Calculated properties

Crystal & Space group & System & Method & Result & observed \\
\hline
Ba2CrOsO6 & P-6m2 & - & HSE06 & volume 14 Å^3/atom & - \\
T-La2CuO4 & I4/mmm & - & r2SCAN+rVV10 & D_calc 7.22 g/cm³; energy relative to competing phases 17 meV per atom; energy of cohesion 6.34 eV atom⁻¹ & La2CuO4 (Cmce): density = 7.03 g/cm³ (single crystal, annealed in N2) \\
K2IrAs2 & Amm2 & - & PBE & computed band gap 0.0 eV & - \\
NbPS & Immm & - & PBE & volume 16 Å^3/atom & volume = 16.08 Å³/atom (diffraction) \\
TlAgF6 & P2_1/c & - & r²SCAN & formation enthalpy -1.5 eV atom⁻¹ & - \\
Zr3V5N4 & Pmm2 & spin-paired calculation & PBE & volume 12 Å^3/atom & - \\
MgCl2·H2O & P2_1 & - & r²SCAN & volume 15 Å^3/atom & - \\
MnPb8O & P3m1 & - & r²SCAN & D_calc 10.51 g/cm³; energy relative to competing phases 74 meV per atom; energy of cohesion 3.17 eV atom⁻¹; electronic density of states at the Fermi level N(EF) 0.39 per eV per atom & - \\
LaRh3B2 & P6/mmm & - & r²SCAN & G 97.7 GPa; modulus of elasticity in tension 254 GPa & - \\
WNiP & P-62m & compare: mixture & PBE & equilibrium volume V0 (GGA-PBE) 12.44 Å^3/atom; formation energy ΔEf at the Perdew–Burke–Ernzerhof level -0.362 eV atom⁻¹ & - \\
TiOsAs & P4/nmm & - & r2SCAN+rVV10 & volume 16 Å^3/atom & - \\
MnCrVO5 & C2/c & - & PBE+U & maximum local magnetic moment 4.22 Bohr magnetons; magnetic polarization J 0.23 T; energy of the lowest non-ferromagnetic order relative to the ferromagnetic state -34 meV per magnetic atom & - \\
LiFeSiO4 & Pna2_1 & - & r2SCAN+U & D_calc 3.00 g/cm³; energy relative to competing phases 50 meV per atom & - \\
NaSiB3 & R-3m & - & PBE & net magnetic moment μ 0.0 μ_B/atom & - \\
LiMnPdSn & F-43m & - & r²SCAN & maximum local magnetic moment 4.16 Bohr magnetons; magnetic polarization J 0.76 T; absolute value of the spin polarization at EF 21 %; energy of the lowest non-ferromagnetic order relative to the ferromagnetic state 102 meV per magnetic atom & - \\
K2MnPt2 & Ibam & - & r²SCAN & D_calc 5.89 g/cm³; energy of cohesion 3.29 eV atom⁻¹ & - \\